Computed values

Formula	Symmetry	Case	measured	Method	Remark	Result
Nd₂GaSe	#63	-	-	HSE06	4f levels left out	calculated band-gap energy 0.00 eV
MnZrO₃	#148	-	-	r2SCAN+U	-	net magnetic moment μ 0.00 μB/atom
ilmenite-type LiNbO₃	-	-	LiNbO3 (hexagonal, R3c): formation enthalpy -1365.2 kJ/mol (298 K)	r2SCAN	-	formation energy per atom -2.77 eV/atom
POBr₃ (001)	#62	-	-	r2SCAN+rVV10	-	surface energy per unit area 0.15 J/m^2
BiSc₃(BO₃)₄	#146	-	-	r2SCAN	-	shear modulus G 57 GPa; elastic modulus 151 GPa
CaBi2Se4	R-3m	(0001) surface	-	r2SCAN	-	ionization energy 6.31 eV
Sc₆Ni₁₆Ge₇	#225	-	-	r2SCAN+rVV10, from the optical spectrum	-	plasma frequency of the Drude term 2.95 eV
ZnAl₂GeN₄	#121	-	-	Boltzmann equation in r2SCAN	-	off-diagonal share of the lattice thermal conductivity at 300 K from r2SCAN Boltzmann transport 0.23 %; ratio of κL in the most conductive direction to that in the least conductive at 300 K (Boltzmann transport, r²SCAN) 1.11; smallest principal value of the lattice thermal conductivity tensor at 300 K from the Boltzmann transport equation with r²SCAN 73.65 W/m-K; r2SCAN BTE mode-averaged phonon linewidth normalized by frequency at 300 K 0.43 %; average κL at 300 K (BTE, r2SCAN) 79.28 W/m-K
Hf2Ag2Au	Cmcm	-	-	r2SCAN	the magnetic order is undecided	largest atom-resolved magnetic moment 0.39 μ_B; magnetization 0.17 T; modulus of the electron spin polarization P(EF) 41 %; E(lowest non-FM order) − E(FM) 4 meV per magnetic atom
Al₄C₂SeS	#82	-	-	rev-vdW-DF2	-	net magnetic moment μ 0.00 μB/atom
ScAgIn2	P4/mmm	-	-	r2SCAN	-	formation energy per atom -0.36 eV/atom
kesterite Cu₂ZnSnSe₄	#82	-	-	Boltzmann equation in r2SCAN	-	off-diagonal share of the lattice thermal conductivity at 300 K from r2SCAN Boltzmann transport 1.86 %; r2SCAN BTE mode-averaged phonon linewidth normalized by frequency at 300 K 2.54 %
ScPt₆Sn	#123	-	-	r2SCAN	-	volume per atom 16.0 A^3/atom
ZnF₂	#60	-	ZnF2 (rutile, P42/mnm): bulk modulus 109.57 GPa (298 K, isothermal, Hill average of single-crystal constants, ultrasonic pulse)	r2SCAN	-	bulk modulus B0 110 GPa
CaMgAl₄	#216	-	-	r2SCAN	-	formation energy per atom -0.16 eV/atom
Sr₃Ag₆Sn₅	#71	spin-orbit: if heavy	-	Eliashberg theory (on r2SCAN's linear response, with PBEsol's spin-orbit correction)	-	superconducting critical temperature Tc (isotropic Migdal–Eliashberg, r2SCAN, with any spin–orbit coupling correction) 1.0 K; r2SCAN superconducting critical temperature from the anisotropic Eliashberg equations with any spin–orbit coupling (SOC) correction applied 1.1 K; r2SCAN electron-phonon coupling constant λ including any spin-orbit correction 0.56; ω_log (r2SCAN, with any SOC correction) 8.1 meV; electronic heat capacity coefficient calculated with r2SCAN, after any correction for spin-orbit interaction 22.37 mJ/(mol K²); clean-limit London penetration depth (r2SCAN, with any spin-orbit correction) 67 nm
NbTe5	Cmcm	-	-	r2SCAN	-	lowest intraband plasma frequency over all polarization directions 0.90 eV; highest Drude plasma frequency along any direction 4.40 eV; ωp,a 3.58 eV; ωp,b 0.90 eV; c-axis plasma frequency 4.40 eV; √⟨v_F²⟩ 5.10 10⁵ m/s
Ag4Ga	P21/m	spin-orbit: if heavy	-	r2SCAN with the coupling to phonons	-	electronic heat capacity coefficient calculated with r2SCAN, after any correction for spin-orbit interaction 4.26 mJ/(mol K²)
Bi₃SbTe₆	#166	-	-	HSE06+D3	-	net magnetic moment μ 0.00 μB/atom
Ag₂AsS₂	#7	-	volume 21.05 Å³/atom (diffraction)	r2SCAN+rVV10	-	volume per atom 20.9 A^3/atom
HfVF₆	#225	-	-	HSE06	-	calculated band-gap energy 3.87 eV
LiNO3	R-3c	-	-	AMSET without the carriers' screening of phonons (r2SCAN's bands fitted to HSE06's, with spin-orbit coupling)	-	ratio of POP to total scattering rate for holes in the pristine crystal at T = 600 K 92 %; thermoelectric power factor (PF) anisotropy ratio, best/worst axis, with hole doping optimized for the best axis (AMSET, T = 600 K) 14.6; AMSET best-axis power factor S²σ at optimal hole doping at 600 K 4.2 μW/(cm K²); AMSET-predicted p-type electrical conductivity at a carrier density of 10¹⁹ cm⁻³ and T = 600 K 0.00 S/cm; μp from AMSET at 600 K and 10¹⁹ holes/cm³ 0.0 cm2/V·s
HgCd₄Te₅	#160	-	-	r2SCAN	-	net magnetic moment μ 0.00 μB/atom
AlGeO₃	#162	-	-	r2SCAN	-	hydrogenic donor ionization energy ED 129.4 meV; donor Bohr radius 7.3 Å; acceptor ionisation energy in the hydrogen-like model 324.0 meV; orbit radius of an acceptor-bound hole in the hydrogenic model 3.0 Å; static dielectric constant for point-charge screening 7.8